Computed values

1. Mo4S3Se2Te3 in No. 6, neutral O at an interstitial site, supercell of 24 atoms: GW (G0W0 from r2SCAN) computed widest gap in the density of states around EF 1.095 eV, computed energy of the lowest unoccupied state relative to the highest occupied state 1.095 eV
2. gamma-nickel orthosilicate: DD-RSH-CAM computed widest gap in the density of states around EF 6.189 eV, computed energy of the lowest unoccupied state relative to the highest occupied state 6.189 eV, maximum site-projected spin moment 1.840 μ_B; vs measured: Ni2SiO4 (Pnma): ordered moment = 2.08 μB (for Ni, 2 K, neutron powder diffraction)
3. SnHgCu2Te4 in No. 121, Se at the Te position, 1/16 substitution: HISS computed widest gap in the density of states around EF 0.785 eV, computed energy of the lowest unoccupied state relative to the highest occupied state 0.785 eV
4. Ga3Al2As5 in Cm, Si substituting for As (site 1 of 5), 1 in 15: LDA computed widest gap in the density of states around EF 0.541 eV, computed energy of the lowest unoccupied state relative to the highest occupied state 0.000 eV; vs measured: Al0.40Ga0.60As (alloy, F-43m): band gap = 1.92 eV (film, 296 K, band-edge photoluminescence peak energy, composition by AES)
5. GaIn2N3 in No. 157, neutral missing Ga atom, supercell of 36 atoms: HSE06 computed widest gap in the density of states around EF 0.799 eV, computed energy of the lowest unoccupied state relative to the highest occupied state 0.799 eV, net spin magnetic moment per cell 3 μ_B, maximum site-projected spin moment 0.582 μ_B
6. GaAlPAs in Pmm2: PBEsol computed widest gap in the density of states around EF 1.121 eV, computed energy of the lowest unoccupied state relative to the highest occupied state 1.121 eV
7. Ga4P3Sb in No. 160: HSE06 computed widest gap in the density of states around EF 0.573 eV, computed energy of the lowest unoccupied state relative to the highest occupied state 0.573 eV
8. SnCs2Sb2 in No. 15: HSE06 computed widest gap in the density of states around EF 1.261 eV, computed energy of the lowest unoccupied state relative to the highest occupied state 1.261 eV
9. GaLa2N3 in No. 15, Zn at the Ga position, 1/4 substitution: LC-ωPBE (remark: doubtful: a hybrid seldom loses a moment, so this one has probably kept a false state from its start) computed widest gap in the density of states around EF 3.587 eV, computed energy of the lowest unoccupied state relative to the highest occupied state 0.000 eV, net spin magnetic moment per cell 0.000 μ_B, maximum site-projected spin moment 0.000 μ_B
10. CaGe2O5 in No. 2, C at the O position (site 4 of 5), x_C = 5%: HSE06 computed widest gap in the density of states around EF 3.479 eV, computed energy of the lowest unoccupied state relative to the highest occupied state 3.479 eV, net spin magnetic moment per cell 2 μ_B
11. Sr2BaS3 in No. 71: DD-PBE0+SOC computed widest gap in the density of states around EF 3.834 eV, computed energy of the lowest unoccupied state relative to the highest occupied state 3.834 eV
12. Rh2MnS4 in No. 141, Al at the Rh position, 1/8 substitution: PBEsol computed widest gap in the density of states around EF 0.405 eV, computed energy of the lowest unoccupied state relative to the highest occupied state 0.405 eV
13. Cd8S7Se in R3m, neutral H interstitial, 48-atom cell: HSE06 (remark: doubtful: the k-mesh, or the interpolation on it, may be too coarse) computed widest gap in the density of states around EF 1.623 eV
14. V2Ag2MgBaO8 in No. 147, Zr at the vanadium position, x_Zr = 16.7%: SOGGA computed widest gap in the density of states around EF 2.359 eV, computed energy of the lowest unoccupied state relative to the highest occupied state 0.000 eV
15. SnCd3Pb4Se8 in No. 6, neutral missing Se atom (site 8 of 8), supercell of 32 atoms: DD-r2SCANH computed widest gap in the density of states around EF 0.737 eV, computed energy of the lowest unoccupied state relative to the highest occupied state 0.737 eV
16. Zn4Cd2S3Se3 in No. 156: r2SCAN computed widest gap in the density of states around EF 1.199 eV, computed energy of the lowest unoccupied state relative to the highest occupied state 1.199 eV
17. CaK3HP2O8 in No. 12, neutral missing Ca atom, supercell of 60 atoms: DD-r2SCANH computed widest gap in the density of states around EF 6.199 eV, net spin magnetic moment per cell 2 μ_B, maximum site-projected spin moment 0.498 μ_B
18. BiLaRb2S4 in No. 10, Sr at the La position, 1/4 substitution: HSE06 computed widest gap in the density of states around EF 2.472 eV, computed energy of the lowest unoccupied state relative to the highest occupied state 0.000 eV
19. Ag2BeSiS4 in No. 82: PBEsol computed widest gap in the density of states around EF 2.150 eV, computed energy of the lowest unoccupied state relative to the highest occupied state 2.150 eV
20. SiO2 (silica) in No. 182: GW (G0W0 from r2SCAN) computed widest gap in the density of states around EF 8.669 eV, computed energy of the lowest unoccupied state relative to the highest occupied state 8.669 eV; vs measured: SiO2 (α-quartz, P3121): band gap = 8.9 eV
21. Gd2Si2O7 in C2/m, neutral Gd vacancy, 33-atom cell: HSE06 computed widest gap in the density of states around EF 5.458 eV, computed energy of the lowest unoccupied state relative to the highest occupied state 0.000 eV, net spin magnetic moment per cell 32 μ_B, maximum site-projected spin moment 6.844 μ_B
22. geikielite (magnesium titanate): BLYP computed widest gap in the density of states around EF 3.700 eV, computed energy of the lowest unoccupied state relative to the highest occupied state 3.700 eV; vs measured: band gap = 3.7 eV (geikielite)
23. Cs2NbSBr5 in I4mm: CAM-B3LYP computed widest gap in the density of states around EF 5.337 eV, computed energy of the lowest unoccupied state relative to the highest occupied state 5.337 eV
24. thortveitite-type In2Ge2O7 in C2/m: DD-RSH-CAM computed widest gap in the density of states around EF 5.572 eV, computed energy of the lowest unoccupied state relative to the highest occupied state 5.572 eV; vs measured: band gap = 4.43 eV